First-principles data

Ni3Fe (R-3m) / GGA-PBEsol / V/N: 10.6 Å3/atom [expt.: Ni3Fe (Pm-3m): volume 11.14 Å³/atom (diffraction)]
La4CuO7 (C2/m) / PBEsol+DMFT / maximum PM-phase persistent d-shell moment: 0.102 μ_B / largest instantaneous d-shell moment m_inst: 0.747 μ_B
Rh2Sb (100) (Pnma), 5.7 Å film / r²SCAN / E_vac − E_F: 4.65 eV
Ba2ZnAl (R3m), germanium at the aluminum position, 1 in 7 / r²SCAN / unit-cell parameter a: 4.537 Å / c: 27.48 Å / average bond length at the dopant site (3 nearest neighbors): 2.630 Å / relative change in volume per atom: -0.833 %
Pd2GeO6 (C2/m), free-standing 2D crystal, 2 layers / r²SCAN+D3(BJ)-ATM / electron effective mass: 1.16 mₑ
AgAlSe2O8 (C2/m), tantalum at the selenium position, 1 in 8 / HSE / calculated widest gap in the density of states around E_F: 2.654 eV / calculated occupied-unoccupied gap: 0.700 eV / net spin magnetization integrated over the cell: 1 μ_B / largest single-site spin moment (m_max): 0.508 μ_B
YHf5In8 (P4/mbm), far pair / r²SCAN / DOS near E_F (about ±0.4 eV): 0.593 states/eV per atom
Y2NiGe3 (P6/mmm) / GGA-PBEsol / formation enthalpy: -0.82 eV per atom
BaSr5O6 (C2/m), (010) surface, 5.5 Å film / r²SCAN / ionisation energy: 2.84 eV
Cd2GeSe4 (101) (I-42m), 21.0 Å film / HISS / calculated band gap: 2.71 eV
ε-dititanium nitride (110), 10.4 Å film / HSE / calculated band gap: 0.00 eV
CaPb2Br6 (C2/m), free-standing 2D crystal, 2 layers / HSE / calculated band gap: 4.14 eV